Relaxed structures from a DFT study of interstitial As in ZrSiO4 (I41/amd)

They can include metastable forms and reference structures, such as a clean host or a free molecule. Learned potentials proposed many of the starting structures, and made any amorphous part.

A periodic cell (AsO64Si16Zr16, charge -4, net moment 1 μB), relaxed in HSE06 with forces of up to 0.12 eV/Å left:
97
Lattice="6.6226 -6.6226 5.988 6.6226 6.6226 5.988 -6.6226 -6.6226 5.988" pbc="T T T"
As 1.659 0.298 1.5
O 1.224 -2.032 2.75
O -1.208 -1.629 2.676
Zr 3.291 1.631 3.63
Si 0.016 -1.708 3.743
O 3.341 -2.842 4.153
O 3.32 -0.431 4.198
O 0.07 -0.459 4.788
O -0.087 -2.874 4.876
Zr -0.001 -4.965 5.243
Si 3.323 -1.657 5.241
O 4.439 -4.788 5.526
O -4.387 -4.609 5.469
O -2.056 -4.983 5.594
O 2.072 -4.942 5.67
O 2.079 1.629 5.712
O 4.543 1.609 5.702
O 2.102 -1.692 6.318
O 4.53 -1.646 6.329
Si -3.264 -5.044 6.736
Si 3.338 -4.962 6.705
Zr -0.005 -1.654 6.727
Zr 6.632 -1.678 6.733
Si 3.313 1.634 6.739
Zr 6.629 5.075 6.741
O 5.765 -6.026 7.068
O 6.583 2.857 7.129
O 0.098 -6.181 7.181
O -0.041 -3.754 7.172
O 6.606 -3.719 7.202
O 6.658 0.419 7.176
O 3.214 -6.18 7.786
O 3.35 -3.753 7.796
O -3.295 -3.717 7.765
O 3.314 0.411 7.815
O 3.313 2.87 7.801
O -2.45 -6.023 7.9
Zr 3.335 -8.262 8.207
Zr -3.315 -8.173 8.227
Si 6.576 -5.045 8.232
Zr 3.316 -1.654 8.241
Si 6.629 1.665 8.22
Si -0.029 -4.963 8.263
O 1.21 -1.692 8.649
O -1.219 -1.646 8.64
O -1.171 -8.304 8.654
O 1.25 -8.295 8.675
O 7.834 -1.652 8.677
O 5.404 -1.618 8.663
O 1.239 -4.943 9.297
O 5.414 1.66 9.286
O 7.834 1.664 9.309
O 5.367 -4.983 9.373
O -1.129 -4.786 9.444
O 7.697 -4.607 9.5
Si 0.024 -8.279 9.743
Zr 3.311 -4.965 9.725
Si -0.01 -1.657 9.727
Si 6.61 -1.637 9.745
Zr 3.303 1.701 9.741
Zr 9.944 1.703 9.709
O 3.419 -9.413 10.078
O 3.398 -2.875 10.092
O 9.93 -2.849 10.124
O 3.3 -7.027 10.156
O 3.242 -0.46 10.179
O 9.925 -0.423 10.161
O 0.004 -9.471 10.832
O 0.009 -7.045 10.795
O -0.029 -2.842 10.816
O -0.005 -0.43 10.771
O 6.635 -0.405 10.799
O 6.515 -2.79 10.878
Si 3.324 -8.259 11.21
Zr -0.009 -4.919 11.247
Zr 6.63 -4.922 11.216
Si 3.296 -1.708 11.225
Si 9.911 -1.657 11.213
Zr 0.02 -11.613 11.337
O 2.1 -4.959 11.647
O 4.52 -4.963 11.67
O 2.088 -2.032 12.219
O 2.101 -8.274 12.278
O 4.531 -8.24 12.293
O 8.685 -1.673 12.281
O 11.106 -1.681 12.302
O 4.519 -1.628 12.292
Si 3.305 -4.958 12.737
Zr 6.599 -1.639 12.75
O 6.62 -6.212 13.141
O 6.621 -3.753 13.154
O 3.276 -6.204 13.78
O 3.351 -3.766 13.827
Zr 3.304 -8.301 14.222
Si 6.62 -4.988 14.216
O 7.855 -4.993 15.243
O 5.39 -5.013 15.253

A periodic cell (AsO64Si16Zr16, charge -5), relaxed in HSE06:
97
Lattice="6.6226 -6.6226 5.988 6.6226 6.6226 5.988 -6.6226 -6.6226 5.988" pbc="T T T"
O -1.221 -1.643 2.698
O 1.252 -2.012 2.77
Zr 3.279 1.607 3.606
Si 0.026 -1.695 3.74
O 3.346 -2.862 4.18
O 3.357 -0.428 4.226
O 0.066 -0.456 4.8
O -0.073 -2.869 4.873
Zr 0.009 -4.962 5.237
Si 3.333 -1.67 5.246
O 4.435 -4.789 5.519
O -4.384 -4.62 5.456
O -2.038 -4.98 5.586
O 2.068 -4.943 5.677
O 2.075 1.624 5.728
O 4.553 1.613 5.722
O 2.106 -1.685 6.32
O 4.534 -1.656 6.343
Si -3.24 -5.071 6.725
Si 3.34 -4.964 6.702
Zr -0.004 -1.657 6.726
Zr 6.63 -1.69 6.736
Si 3.316 1.633 6.741
Zr 6.637 5.166 6.771
O 5.724 -6.016 7.049
O 6.604 2.857 7.129
O 0.106 -6.181 7.183
O -0.041 -3.755 7.173
O 6.592 -3.727 7.221
O 6.661 0.409 7.185
As -4.965 -6.265 7.485
O -3.28 -3.725 7.746
O 3.206 -6.18 7.784
O 3.35 -3.755 7.795
O 3.319 0.41 7.817
O 3.311 2.867 7.805
O -2.411 -6.014 7.919
Zr 3.34 -8.261 8.204
Zr -3.324 -8.083 8.199
Si 6.552 -5.072 8.243
Zr 3.315 -1.657 8.242
Si 6.633 1.667 8.214
Si -0.03 -4.965 8.266
O -1.222 -1.656 8.625
O 1.206 -1.685 8.647
O -1.168 -8.304 8.653
O 1.251 -8.303 8.679
O 7.832 -1.66 8.675
O 5.403 -1.621 8.672
O 1.243 -4.944 9.29
O 5.416 1.662 9.28
O 7.832 1.66 9.313
O 5.349 -4.98 9.38
O -1.124 -4.789 9.45
O 7.695 -4.62 9.512
Si 0.023 -8.283 9.747
Zr 3.302 -4.962 9.731
Si -0.021 -1.67 9.723
Si 6.613 -1.64 9.747
Zr 3.302 1.7 9.736
Zr 9.948 1.718 9.703
O 3.409 -9.417 10.08
O 3.385 -2.869 10.095
O 9.926 -2.854 10.119
O 3.294 -7.029 10.16
O 3.245 -0.457 10.168
O 9.922 -0.426 10.157
O -0.044 -0.427 10.742
O 0.007 -9.476 10.837
O 0.012 -7.048 10.799
O -0.032 -2.863 10.787
O 6.641 -0.406 10.795
O 6.524 -2.794 10.876
Si 3.322 -8.262 11.209
Zr 6.632 -4.923 11.221
Si 3.286 -1.695 11.229
Si 9.912 -1.661 11.209
Zr -0.014 -4.904 11.252
Zr 0.033 -11.638 11.362
O 2.102 -4.964 11.643
O 4.518 -4.96 11.676
O 2.06 -2.011 12.2
O 2.102 -8.282 12.28
O 4.532 -8.242 12.284
O 8.684 -1.68 12.277
O 11.103 -1.682 12.303
O 4.532 -1.643 12.271
Si 3.301 -4.955 12.742
Zr 6.595 -1.638 12.752
O 6.614 -6.213 13.14
O 6.623 -3.756 13.151
O 3.272 -6.213 13.772
O 3.331 -3.765 13.826
Zr 3.305 -8.312 14.22
Si 6.617 -4.989 14.215
O 5.38 -5.008 15.234
O 7.859 -4.998 15.227

A periodic cell (AsO64Si16Zr16, charge +5), relaxed in DD-RSH-CAM with forces of up to 0.13 eV/Å left:
97
Lattice="6.6226 -6.6226 5.988 6.6226 6.6226 5.988 -6.6226 -6.6226 5.988" pbc="T T T"
O 1.164 -1.711 2.585
O -1.241 -1.278 2.787
Si 0.134 -1.637 3.792
Zr 3.388 1.56 3.868
O 3.267 -2.886 4.146
O 3.278 -0.485 4.171
O -0.041 -2.86 4.785
O 0.148 -0.405 4.804
Zr -0.005 -4.986 5.231
Si 3.281 -1.7 5.231
O -4.549 -5.135 5.625
O 2.122 -5.023 5.677
O -2.122 -4.924 5.694
O 4.576 -4.832 5.658
O 2.127 1.626 5.7
O 4.538 1.579 5.694
O 2.095 -1.713 6.316
O 4.496 -1.705 6.292
Zr 6.542 -1.593 6.594
Zr 6.73 4.792 6.553
Si -3.357 -5.07 6.694
Si 3.344 -4.847 6.67
Zr 0.032 -1.672 6.724
Si 3.324 1.586 6.768
O 6.491 -6.3 7.071
O -0.013 -6.188 7.123
O 0.01 -3.771 7.132
O 6.85 -3.692 7.066
O 6.666 0.414 7.167
O 6.56 2.83 7.157
O 3.703 -6.222 7.675
O -3.731 -3.752 7.705
O 3.322 0.396 7.835
O 3.336 2.799 7.843
O -3.299 -6.154 7.863
O 3.27 -3.818 7.877
Zr 3.121 -8.483 8.225
Zr -3.306 -8.29 8.226
As 5.34 -6.264 8.225
Si -0.019 -4.982 8.202
Si 7.923 -3.681 8.225
Zr 3.314 -1.665 8.224
Si 6.622 1.622 8.248
O -1.245 -8.284 8.615
O 1.158 -8.266 8.607
O -1.168 -1.687 8.606
O 1.24 -1.671 8.617
O 5.45 -1.658 8.587
O 7.851 -2.089 8.745
O 1.189 -5.045 9.294
O -1.228 -4.937 9.283
O 5.416 1.629 9.327
O 7.833 1.65 9.318
O 5.304 -5.112 9.38
O 7.912 -4.754 9.384
Si -0.056 -8.28 9.682
Si 0.045 -1.674 9.681
Zr 3.321 1.602 9.744
Zr 9.931 1.674 9.726
Si 6.534 -1.716 9.756
Zr 3.15 -4.874 9.897
O 3.236 -7.049 10.092
O 10.036 -2.898 10.111
O 3.365 -0.456 10.129
O 3.26 -9.478 10.15
O 3.33 -2.851 10.165
O 9.983 -0.475 10.155
O -0.013 -9.477 10.75
O 0.061 -2.917 10.737
O -0.064 -7.065 10.757
O 6.469 -2.908 10.825
O 0.014 -0.492 10.767
O 6.679 -0.48 10.756
Zr 0.022 -11.572 11.138
Si 3.268 -8.235 11.216
Zr -0.027 -5.008 11.219
Si 9.992 -1.713 11.223
Si 3.349 -1.632 11.219
Zr 6.654 -4.96 11.301
O 4.489 -4.966 11.671
O 2.064 -4.921 11.702
O 2.083 -8.19 12.328
O 4.506 -8.244 12.283
O 8.748 -1.721 12.288
O 11.177 -1.746 12.347
O 2.129 -1.649 12.274
O 4.525 -1.617 12.309
Zr 6.583 -1.66 12.694
Si 3.307 -4.936 12.757
O 6.616 -6.185 13.136
O 6.642 -3.768 13.141
O 3.296 -6.149 13.832
O 3.308 -3.741 13.821
Zr 3.465 -8.139 14.213
Si 6.624 -4.98 14.213
O 5.419 -4.986 15.29
O 7.835 -4.963 15.286

A periodic cell (AsO64Si16Zr16, charge +4, net moment 1 μB), relaxed in DD-RSH-CAM with forces of up to 0.11 eV/Å left:
97
Lattice="6.6226 -6.6226 5.988 6.6226 6.6226 5.988 -6.6226 -6.6226 5.988" pbc="T T T"
O 1.188 -1.684 2.613
O -1.228 -1.699 2.673
Si 0.056 -1.71 3.749
Zr 3.39 1.556 3.867
O 3.258 -2.884 4.148
O 3.298 -0.482 4.169
O 0.025 -2.889 4.826
O 0.021 -0.438 4.754
Zr 0.012 -4.99 5.244
Si 3.277 -1.696 5.23
O -4.545 -5.132 5.622
O 4.563 -4.819 5.634
O 2.139 -5.065 5.701
O -2.116 -4.918 5.697
O 2.117 1.609 5.688
O 4.534 1.586 5.695
O 2.088 -1.668 6.311
O 4.493 -1.705 6.291
Zr 6.538 -1.596 6.582
Zr 6.669 4.826 6.618
Si -3.355 -5.066 6.689
Si 3.373 -4.886 6.702
Zr 0.03 -1.68 6.715
Si 3.313 1.589 6.763
O 6.434 -6.258 7.033
O -0.02 -6.189 7.131
O 0.012 -3.773 7.148
O 6.864 -3.677 7.051
O 6.599 2.809 7.144
O 6.664 0.4 7.178
O -3.733 -3.747 7.7
O 3.766 -6.176 7.755
O 3.227 -3.788 7.85
O 3.325 0.401 7.833
O 3.314 2.803 7.832
O -3.291 -6.146 7.863
Zr 3.209 -8.45 8.207
Zr -3.317 -8.29 8.222
Si -0.017 -4.984 8.211
Si 7.922 -3.677 8.221
Zr 3.303 -1.664 8.229
Si 6.628 1.618 8.252
As 5.477 -6.189 8.41
O -1.229 -8.287 8.613
O 1.189 -8.255 8.613
O -1.175 -1.691 8.615
O 1.229 -1.671 8.624
O 5.438 -1.664 8.599
O 7.842 -2.087 8.742
O 1.19 -5.045 9.297
O -1.228 -4.934 9.289
O 5.294 -4.778 9.336
O 5.42 1.639 9.327
O 7.84 1.641 9.323
O 7.908 -4.765 9.369
Si -0.03 -8.28 9.676
Si 0.037 -1.681 9.697
Zr 3.318 1.617 9.738
Zr 9.936 1.675 9.738
Si 6.528 -1.713 9.762
Zr 3.172 -4.863 9.863
O 3.322 -7.051 10.094
O 10.004 -2.903 10.096
O 9.964 -0.479 10.133
O 3.355 -0.448 10.135
O 3.241 -9.486 10.156
O 3.293 -2.841 10.172
O -0.01 -9.479 10.745
O -0.058 -7.065 10.755
O 0.045 -2.913 10.759
O 0.006 -0.49 10.771
O 6.673 -0.473 10.753
O 6.503 -2.889 10.851
Zr 0.008 -11.596 11.155
Si 3.282 -8.242 11.21
Zr -0.014 -4.993 11.229
Si 9.964 -1.712 11.201
Si 3.321 -1.623 11.231
Zr 6.625 -4.953 11.285
O 4.495 -4.965 11.671
O 2.075 -4.939 11.688
O 4.509 -8.278 12.29
O 2.091 -8.173 12.317
O 11.154 -1.755 12.298
O 8.743 -1.698 12.285
O 2.108 -1.634 12.292
O 4.516 -1.62 12.307
Zr 6.595 -1.662 12.71
Si 3.307 -4.938 12.751
O 6.611 -6.192 13.119
O 6.64 -3.778 13.141
O 3.303 -6.151 13.824
O 3.306 -3.743 13.817
Zr 3.463 -8.139 14.202
Si 6.624 -4.993 14.209
O 5.415 -4.999 15.282
O 7.832 -4.985 15.282

A periodic cell (AsO64Si16Zr16, charge +3), relaxed in DD-RSH-CAM with forces of up to 0.21 eV/Å left:
97
Lattice="6.6226 -6.6226 5.988 6.6226 6.6226 5.988 -6.6226 -6.6226 5.988" pbc="T T T"
O 1.107 -1.694 2.609
O -1.267 -1.63 2.66
As 2.837 2.167 3.629
Si -0.061 -1.638 3.742
O 3.209 -3.034 4.164
O 2.886 -0.701 4.166
O -0.034 -2.846 4.81
O 0.003 -0.429 4.821
Zr 0.025 -4.948 5.228
Si 3.145 -1.883 5.263
O -4.49 -5.081 5.722
O -2.073 -4.951 5.712
O 2.126 -5.024 5.68
O 4.553 -5.013 5.653
O 4.635 1.427 5.728
O 2.117 1.789 5.662
O 4.527 -1.516 6.011
O 2.066 -1.825 6.426
Si 3.352 -4.997 6.737
Zr -0.036 -1.657 6.745
Si 3.337 1.616 6.73
Zr 6.554 5.005 6.743
Si -3.269 -5.093 6.788
Zr 6.6 -1.634 6.753
O 0.088 -3.737 7.118
O 6.58 -3.723 7.132
O 6.716 0.459 7.143
O 0.059 -6.176 7.18
O 6.659 -6.155 7.192
O 6.657 2.873 7.171
O 3.355 -6.204 7.815
O 3.412 -3.761 7.785
O 3.251 0.405 7.805
O 3.385 2.834 7.796
O -3.116 -6.319 7.854
O -3.473 -3.836 7.873
Zr -3.507 -8.44 8.165
Zr 3.291 -8.316 8.237
Si 0.192 -4.921 8.19
Si 6.571 -4.912 8.196
Si 6.644 1.644 8.247
Zr 3.234 -1.672 8.301
O 1.146 -8.316 8.601
O 7.789 -1.653 8.631
O 5.376 -1.639 8.594
O -1.263 -1.679 8.661
O 1.162 -1.633 8.696
O -1.356 -8.114 8.908
O 5.45 -4.979 9.328
O -0.997 -4.855 9.29
O 1.364 -4.9 9.291
O 7.783 -4.753 9.323
O 5.421 1.635 9.305
O 7.844 1.64 9.326
Si 0.048 -8.313 9.74
Zr 3.392 -4.999 9.699
Si -0.057 -1.623 9.742
Si 6.572 -1.644 9.702
Zr 3.33 1.634 9.746
Zr 9.957 1.585 9.757
Zr -2.021 -6.387 9.994
O 3.261 -9.516 10.145
O 3.281 -7.097 10.142
O 3.312 -2.883 10.148
O 9.718 -2.81 10.091
O 9.924 -0.481 10.129
O 3.322 -0.471 10.175
O -0.048 -6.966 10.699
O 0.072 -9.454 10.84
O -0.022 -2.824 10.837
O 6.585 -2.846 10.795
O -0.055 -0.429 10.83
O 6.578 -0.447 10.794
Zr 0.031 -11.595 11.223
Si 3.279 -8.305 11.211
Si 3.312 -1.688 11.237
Si 9.87 -1.625 11.244
Zr 6.612 -4.956 11.3
Zr 0.219 -4.8 11.309
O 2.183 -4.974 11.655
O 4.57 -5.005 11.651
O 4.475 -8.322 12.308
O 2.068 -8.249 12.294
O 2.07 -1.698 12.291
O 4.499 -1.73 12.338
O 11.1 -1.716 12.266
O 8.68 -1.647 12.302
Zr 6.607 -1.634 12.646
Si 3.383 -5 12.724
O 6.653 -6.156 13.159
O 6.582 -3.724 13.171
O 3.346 -6.201 13.792
O 3.344 -3.809 13.793
Zr 3.272 -8.207 14.151
Si 6.644 -4.945 14.241
O 5.436 -4.954 15.311
O 7.851 -4.941 15.322

A periodic cell (AsO64Si16Zr16, charge +2, net moment 1 μB), relaxed in DD-RSH-CAM with forces of up to 0.20 eV/Å left:
97
Lattice="6.6226 -6.6226 5.988 6.6226 6.6226 5.988 -6.6226 -6.6226 5.988" pbc="T T T"
O 1.203 -1.688 2.633
O -1.217 -2.002 2.659
Si -0.006 -1.715 3.715
Zr 3.397 1.557 3.884
O 3.312 -2.881 4.144
O 3.296 -0.48 4.172
O 0.043 -2.891 4.832
O -0.004 -0.497 4.825
Zr 0.005 -4.963 5.223
Si 3.287 -1.698 5.23
O -4.521 -5.09 5.588
O 2.089 -4.931 5.613
O 4.507 -4.993 5.703
O -2.107 -4.917 5.695
O 2.117 1.607 5.688
O 4.536 1.597 5.702
O 2.107 -1.686 6.317
O 4.503 -1.681 6.29
Zr 6.539 -1.589 6.577
Si -3.353 -5.062 6.677
Si 3.25 -4.988 6.739
Zr 0.039 -1.677 6.695
Zr 6.658 4.858 6.662
Si 3.306 1.616 6.773
O 6.715 -6.188 6.988
O -0.008 -6.182 7.135
O 6.875 -3.648 7.065
O 6.644 2.792 7.1
O 0.001 -3.765 7.15
O 6.662 0.395 7.17
O -3.721 -3.736 7.687
O 3.028 -6.204 7.777
O -3.297 -6.148 7.845
O 3.295 -3.786 7.824
O 3.319 0.409 7.83
O 3.293 2.832 7.826
Zr -3.324 -8.296 8.208
Zr 3.293 -8.32 8.217
Si -0.013 -4.976 8.211
Si 7.942 -3.658 8.225
Zr 3.311 -1.681 8.239
Si 6.623 1.627 8.229
As 5.683 -6.107 8.422
O -1.23 -8.276 8.615
O 1.195 -8.303 8.623
O -1.174 -1.682 8.621
O 1.235 -1.685 8.63
O 5.452 -1.654 8.61
O 7.863 -2.077 8.76
O 1.161 -4.963 9.33
O -1.239 -4.943 9.276
O 5.416 1.633 9.305
O 7.838 1.648 9.287
O 5.422 -4.684 9.431
O 7.959 -4.733 9.378
Si -0.024 -8.299 9.675
Si 0.039 -1.684 9.699
Zr 3.304 1.649 9.711
Zr 3.235 -4.937 9.753
Si 6.542 -1.701 9.774
Zr 9.921 1.678 9.751
O 3.357 -7.072 10.13
O 10.047 -2.891 10.103
O 3.351 -0.456 10.135
O 9.922 -0.473 10.126
O 3.231 -9.494 10.177
O 3.301 -2.864 10.151
O -0.04 -7.069 10.744
O 6.685 -0.448 10.746
O -0.044 -9.485 10.761
O 0.014 -2.896 10.776
O 0.005 -0.485 10.756
O 6.543 -2.852 10.885
Zr -0.008 -11.634 11.194
Si 3.285 -8.267 11.228
Zr 0.017 -4.975 11.216
Si 3.326 -1.65 11.216
Si 9.958 -1.697 11.205
Zr 6.597 -4.946 11.272
O 2.095 -4.972 11.643
O 4.505 -4.986 11.67
O 4.504 -8.307 12.312
O 2.089 -8.172 12.326
O 2.114 -1.664 12.283
O 8.734 -1.744 12.261
O 4.521 -1.628 12.297
O 11.155 -1.647 12.297
Si 3.301 -4.946 12.725
Zr 6.632 -1.659 12.729
O 6.598 -6.199 13.139
O 6.603 -3.783 13.15
O 3.3 -6.153 13.813
O 3.3 -3.749 13.796
Zr 3.467 -8.136 14.21
Si 6.603 -4.996 14.221
O 5.393 -5.003 15.299
O 7.815 -4.993 15.285

A periodic cell (AsO64Si16Zr16, charge +1), relaxed in DD-RSH-CAM with forces of up to 0.28 eV/Å left:
97
Lattice="6.6226 -6.6226 5.988 6.6226 6.6226 5.988 -6.6226 -6.6226 5.988" pbc="T T T"
O 1.015 -2.143 2.623
O -1.31 -1.666 2.664
As 1.375 -0.272 2.774
Zr 3.463 1.755 3.718
Si -0.174 -1.68 3.811
O 3.347 -2.851 4.148
O 3.325 -0.418 4.175
O -0.087 -2.892 4.866
O -0.281 -0.521 4.999
Zr 0.023 -4.962 5.225
Si 3.307 -1.652 5.234
O -2.066 -4.889 5.581
O 2.142 -4.947 5.641
O 2.09 1.652 5.628
O 4.518 1.673 5.635
O -4.49 -4.971 5.706
O 4.576 -5.01 5.674
O 2.082 -1.656 6.293
O 4.513 -1.645 6.309
Si 3.345 -4.966 6.726
Si -3.212 -4.899 6.715
Zr 6.599 -1.639 6.722
Si 3.296 1.656 6.711
Zr 6.539 4.793 6.657
Zr -0.053 -1.663 6.764
O 0.036 -6.169 7.139
O 6.542 -3.764 7.071
O 6.636 0.412 7.145
O 6.56 2.78 7.074
O 0.025 -3.759 7.164
O 6.792 -6.234 7.383
O 3.335 -6.17 7.809
O -2.958 -6.055 7.793
O 3.337 -3.756 7.801
O -3.252 -3.689 7.793
O 3.31 0.451 7.79
O 3.299 2.868 7.788
Zr -3.199 -8.308 8.15
Zr 3.274 -8.271 8.232
Si 0.052 -4.967 8.218
Si 6.583 -4.813 8.25
Zr 3.295 -1.649 8.216
Si 6.626 1.621 8.215
O -1.176 -8.258 8.614
O 1.213 -8.264 8.636
O 5.401 -1.677 8.648
O 7.812 -1.682 8.645
O -1.217 -1.621 8.665
O 1.206 -1.628 8.665
O 7.905 -4.769 9.198
O 1.251 -4.987 9.299
O -1.126 -4.924 9.334
O 5.437 -4.913 9.345
O 5.418 1.648 9.272
O 7.836 1.653 9.286
Si 0.011 -8.272 9.707
Zr 3.311 -4.959 9.725
Si 6.608 -1.665 9.724
Si -0.003 -1.623 9.729
Zr 3.341 1.668 9.713
Zr 9.939 1.671 9.725
O 3.271 -9.476 10.145
O 3.286 -2.858 10.135
O 9.95 -2.836 10.144
O 3.303 -0.431 10.138
O 9.918 -0.42 10.141
O 3.289 -7.056 10.161
O 0 -9.484 10.766
O -0.015 -7.071 10.784
O -0.009 -2.866 10.783
O 6.62 -2.866 10.814
O -0.008 -0.444 10.846
O 6.618 -0.448 10.789
Zr 0.039 -11.557 11.165
Si 3.271 -8.272 11.23
Zr 0.028 -5.01 11.206
Si 3.286 -1.646 11.202
Si 9.92 -1.623 11.209
Zr 6.596 -4.961 11.305
O 2.101 -4.959 11.648
O 4.517 -4.949 11.652
O 2.048 -8.263 12.287
O 4.446 -8.3 12.343
O 2.089 -1.659 12.298
O 4.52 -1.666 12.262
O 11.134 -1.65 12.275
O 8.718 -1.636 12.283
Si 3.31 -4.969 12.72
Zr 6.639 -1.631 12.689
O 6.624 -3.742 13.145
O 6.637 -6.147 13.17
O 3.305 -6.169 13.794
O 3.341 -3.768 13.793
Zr 3.285 -8.25 14.204
Si 6.635 -4.942 14.23
O 5.431 -4.947 15.305
O 7.84 -4.944 15.311

A periodic cell (AsO64Si16Zr16, net moment 1 μB), relaxed in DD-RSH-CAM with forces of up to 0.20 eV/Å left:
97
Lattice="6.6226 -6.6226 5.988 6.6226 6.6226 5.988 -6.6226 -6.6226 5.988" pbc="T T T"
O 1.117 -1.984 2.675
O -1.255 -1.677 2.666
Si -0.046 -1.719 3.746
Zr 3.383 1.707 3.764
O 3.344 -2.875 4.19
O 3.356 -0.447 4.159
O 0.014 -0.446 4.751
O -0.069 -2.869 4.877
Zr -0.001 -4.958 5.237
Si 3.318 -1.642 5.245
O -4.449 -4.725 5.501
O 2.109 -4.954 5.645
O -2.073 -4.85 5.569
O 2.097 1.651 5.641
O 4.532 -4.981 5.657
O 4.511 1.647 5.663
O 2.095 -1.642 6.304
O 4.52 -1.639 6.325
Si 3.312 -4.956 6.726
Si -3.254 -4.841 6.672
Zr -0.011 -1.649 6.735
Zr 6.619 -1.639 6.732
Si 3.289 1.652 6.729
Zr 6.573 4.849 6.752
O 6.55 -3.739 7.117
O 6.566 2.808 7.115
O 0.023 -6.155 7.158
O -0.009 -3.738 7.178
O 6.637 0.423 7.156
O 6.542 -6.176 7.31
O -2.665 -6.095 7.731
As -4.603 -6.304 7.759
O 3.299 -6.162 7.801
O -3.23 -3.685 7.81
O 3.292 -3.739 7.782
O 3.296 0.448 7.806
O 3.293 2.871 7.792
Zr 3.296 -8.255 8.23
Si -0.005 -4.951 8.236
Zr 3.303 -1.647 8.236
Si 6.625 1.629 8.227
Zr -3.249 -8.386 8.266
Si 6.484 -4.84 8.277
O -1.172 -8.319 8.641
O 1.221 -8.261 8.65
O 7.822 -1.66 8.662
O -1.211 -1.604 8.672
O 1.201 -1.635 8.666
O 5.408 -1.649 8.655
O 1.205 -4.962 9.307
O 5.295 -4.891 9.331
O 5.419 1.652 9.284
O 7.83 1.651 9.301
O -1.164 -4.897 9.372
O 7.669 -4.734 9.389
Si 0.019 -8.273 9.72
Zr 3.26 -4.954 9.732
Si -0.003 -1.622 9.749
Si 6.61 -1.64 9.736
Zr 9.921 1.643 9.743
Zr 3.322 1.701 9.699
O 3.336 -9.423 10.101
O 3.312 -2.863 10.108
O 3.286 -7.03 10.159
O 9.934 -2.853 10.163
O 3.297 -0.436 10.183
O 9.923 -0.44 10.158
O -0.001 -9.48 10.788
O -0.004 -7.066 10.794
O -0.037 -2.85 10.809
O 6.581 -2.822 10.841
O 6.608 -0.424 10.802
O 0.022 -0.425 10.852
Zr 0.006 -11.548 11.167
Si 3.308 -8.251 11.216
Zr -0.003 -4.973 11.22
Zr 6.587 -4.941 11.236
Si 3.298 -1.686 11.213
Si 9.918 -1.646 11.232
O 2.08 -4.957 11.661
O 4.497 -4.966 11.665
O 2.063 -1.822 12.243
O 2.095 -8.28 12.29
O 4.514 -8.236 12.296
O 4.501 -1.717 12.296
O 11.131 -1.655 12.3
O 8.708 -1.644 12.296
Si 3.292 -4.987 12.728
Zr 6.607 -1.638 12.716
O 6.605 -6.174 13.123
O 6.615 -3.757 13.134
O 3.289 -6.192 13.8
O 3.305 -3.807 13.83
Zr 3.309 -8.259 14.222
Si 6.608 -4.969 14.199
O 5.411 -4.969 15.293
O 7.811 -4.973 15.268

A periodic cell (AsO64Si16Zr16, charge -1), relaxed in DD-RSH-CAM with forces of up to 0.23 eV/Å left:
97
Lattice="6.6226 -6.6226 5.988 6.6226 6.6226 5.988 -6.6226 -6.6226 5.988" pbc="T T T"
O -1.127 -1.759 2.571
O 1.232 -1.648 2.676
Si 0.001 -1.66 3.727
Zr 3.328 1.667 3.752
O 3.303 -2.85 4.194
O 3.309 -0.421 4.178
O -0.01 -2.863 4.803
O 0.05 -0.452 4.807
Zr 0.003 -4.962 5.24
Si 3.33 -1.631 5.247
O 4.536 -4.933 5.631
O -4.517 -4.952 5.683
O -2.088 -4.992 5.671
O 2.111 -4.939 5.661
O 2.104 1.687 5.67
O 4.529 1.691 5.664
O 2.124 -1.635 6.327
O 4.555 -1.605 6.306
Si -3.296 -4.97 6.749
Si 3.339 -4.926 6.717
Zr 0.002 -1.652 6.732
Si 3.318 1.697 6.738
Zr 6.608 4.979 6.739
Zr 6.666 -1.684 6.783
O -0.057 -3.739 7.103
O 6.677 0.444 7.106
O 0.04 -6.164 7.217
O 6.632 -6.161 7.167
O 6.629 -3.748 7.173
O 6.574 2.865 7.153
O -3.317 -6.189 7.807
O 3.398 -6.107 7.798
O 3.359 -3.689 7.765
O 3.318 0.471 7.795
O 3.325 2.886 7.824
O -3.243 -3.803 7.871
Zr -3.341 -8.26 8.229
Si 6.663 -4.955 8.239
Si -0.019 -4.899 8.228
Zr 3.315 -1.602 8.219
Si 6.63 1.642 8.21
Zr 3.347 -8.238 8.317
O 1.024 -8.638 8.514
O 5.425 -1.628 8.646
O -1.314 -8.3 8.652
O -1.196 -1.635 8.672
O 1.217 -1.635 8.657
O 7.819 -1.629 8.692
O 7.868 -4.962 9.307
O -1.219 -4.945 9.316
O 5.477 -4.895 9.323
O 1.154 -4.634 9.288
O 5.426 1.615 9.291
O 7.833 1.673 9.292
Si -0.085 -8.405 9.667
Zr 3.395 -4.828 9.696
Si 0.01 -1.613 9.73
Zr 3.321 1.677 9.721
Zr 9.939 1.677 9.715
Si 6.611 -1.63 9.751
O 4.055 -7.205 10.1
O 3.333 -2.777 10.109
O 3.298 -0.396 10.148
O 9.93 -0.41 10.144
O 3.386 -9.564 10.2
As 2.103 -6.917 10.215
O 9.929 -2.835 10.173
O 0.022 -7.071 10.644
O -0.053 -9.501 10.84
O -0.05 -2.795 10.836
O 6.613 -2.848 10.808
O 0.025 -0.402 10.793
O 6.604 -0.423 10.818
Zr 0.012 -11.592 11.225
Zr 6.617 -4.976 11.226
Zr 0.011 -4.837 11.216
Si 3.299 -1.604 11.219
Si 9.922 -1.608 11.239
Si 3.349 -8.35 11.296
O 4.486 -4.927 11.633
O 2.048 -4.591 11.749
O 2.09 -1.625 12.288
O 4.506 -1.633 12.283
O 8.707 -1.598 12.292
O 11.149 -1.593 12.283
O 4.539 -8.315 12.397
O 2.168 -8.579 12.494
Si 3.284 -4.889 12.724
Zr 6.61 -1.685 12.714
O 6.63 -6.199 13.143
O 6.543 -3.82 13.073
O 3.263 -6.146 13.752
O 3.372 -3.731 13.853
Si 6.617 -4.976 14.203
Zr 3.319 -8.295 14.251
O 5.419 -4.971 15.285
O 7.83 -4.952 15.278
